First-principles data

[r2SCAN+rVV10] CH7P7Se4 in Pc (remark: doubtful: it includes the strain energy of another functional's geometry): formation energy from the elements = 0.12 eV atom⁻¹
[GGA-PBEsol] N3NbPb2 in C2/c, no. 15: atomic volume = 18.2 Å3/atom
[GGA-PBEsol] layered perovskite strontium pyroniobate in Cmc21, no. 36: CBM effective mass = 0.89 mₑ
[PET-OMat-S (machine-learned potential)] Fe2Pd9Zr in P4/mmm, no. 123: bulk modulus B0 = 161 GPa
[mTASK] C2Mo2N4Nb3V in Cm, no. 8: electronic DOS in a window of about ±0.4 eV centered on the Fermi energy = 0.361 states/eV per atom
[r2SCAN+SOC] Sc2AuAl in P4/mmm: atomic volume = 19.5 Å3/atom
[r²SCAN] rhombohedral lanthanum cobaltate, biaxially strained by -1% in the (0001) plane: lattice parameter a = 5.374 Å, c-axis lattice parameter = 13.07 Å, ρ_calc = 7.494 g/cc, nearest-neighbor distance averaged over all atoms = 2.013 Å, smallest first-neighbour distance of cobalt = 1.917 Å, maximum first-shell Co–neighbour separation r_max = 1.917 Å [experiment: unstrained LaCoO3 (perovskite, R-3c): density = 7.3 g/cm³ (from unit-cell volume); unstrained LaCoO3 (rhombohedral perovskite, R-3c): a = 5.439, c = 13.162 Å (powder, from nitrate gel, fired at 600 C, XRD)]
[HSE06+D3(BJ)] SnTiS2Se2 in P-1: computed electronic band gap = 0.00 eV
[PET-OMat-S (machine-learned potential)] MgPb4S3Se2 in I4mm, no. 107 (remark: without LO-TO splitting): top zone-centre optical mode = 261 cm-1
[HSE] GaVO4 in Cmcm: maximum first-shell O–neighbour separation r_max = 2.007 Å
[GGA-PBEsol] Al2SnSe in I-42d: formation energy from the elements = -0.20 eV atom⁻¹
[rVV10] C16H12Se2 in P21/c, no. 14: atomic volume = 11.0 Å3/atom
[SevenNet-0 (machine-learned potential)] GaGdO3 in Cmcm, no. 63: bulk modulus B0 = 170 GPa
[GGA-PBEsol] Pd5Rh in Cmmm, no. 65: atomic volume = 14.4 Å3/atom
[GGA-PBEsol] As2Ba2MnO2Zn2 in I4/mmm, no. 139, ferromagnetic (101) planes stacked antiferromagnetically: magnetization M = 0.00 Bohr magnetons per atom
[MACE-MPA-0 (machine-learned potential)] SiTe3 in P4/mmm: lowest zone-center optical phonon frequency (negative if imaginary) = -157.4 cm-1
[r2SCAN-L] N3NbTaV in P3m1, no. 156, biaxially strained by +1.5% in the (0001) plane: atomic volume = 10.5 Å3/atom
[MACE-MPA-0 (machine-learned potential)] B1 barium monosulfide, biaxially strained by +1.6% in the (111) plane: atomic volume = 34.4 Å3/atom [experiment: unstrained BaS (Fm-3m): volume = 32.58 Å³/atom (diffraction)]
[LDA] orthorhombic tritantalum pentanitride, under +6.75% shear between [001] and [010]: hole eff. mass (directional harmonic avg.) = 0.579 mₑ
[GGA-PBEsol] RaIrNiSe6 in P-6m2: atomic volume = 25.4 Å3/atom
[GGA-PBEsol] In4NP3 in Pmm2, no. 25: atomic volume = 22.5 Å3/atom
[r²SCAN] CuV in P4/mmm, no. 123, lattice parameters set to VNi values: nearest-neighbor distance averaged over all atoms = 2.498 Å, mean distance between the copper site and the 12 closest atoms = 2.540 Å
[RS-DDH] zinc gallium oxide spinel, +1.6% axial strain along [001] at fixed cross-section: computed electronic band gap = 4.77 eV
[GW (G0W0@r2SCAN)] O8PbSrW2 in I-4, no. 82: computed minimum direct band gap = 5.939 eV
[PET-OMat-S (machine-learned potential)] Co2CuVZr2 in P1, no. 1: atomic volume = 14.7 Å3/atom
[r²SCAN] copper zinc tin sulphide in Fmm2, no. 42: formation energy from the elements = -0.58 eV atom⁻¹ [experiment: Cu2ZnSnS4 (I-4): formation enthalpy = -468 kJ/mol (at 298 K, by reaction calorimetry from simple sulphides)]
[r²SCAN] RhCo2Ni8 in C2/m, -0.8% biaxial strain in the (010) plane: electronic DOS in a window of about ±0.4 eV centered on the Fermi energy = 1.018 states/eV per atom, spin polarisation in the vicinity of the Fermi level = -70.66 %, max. atomic spin moment ms = 1.946 μ_B
[GGA-PBEsol] Au4CuSn4 in I-42m: bulk modulus B0 = 90 GPa
[HSE] platinum in R-3m, no. 166: electronic DOS in a window of about ±0.2 eV centered on the Fermi energy = 1.103 states/eV per atom, average vF = 5.817 10⁵ m/s
[MACE-MPA-0 (machine-learned potential)] Fe4Ti3V in P4/mmm, no. 123: C44 = 87.61 GPa, VRH Poisson's ratio = 0.273, vL (polycrystal) = 6.573 km/s, vt (polycrystal) = 3.672 km/s, Debye temperature from elastic constants = 521.8 K
[GGA-PBEsol] Al2AsGa3P4 in R3m, no. 160, biaxially strained by +1.5% in the (0001) plane: atomic volume = 21.2 Å3/atom
[HSE] YSc2InN4 in Pmmm: computed minimum direct band gap = 1.813 eV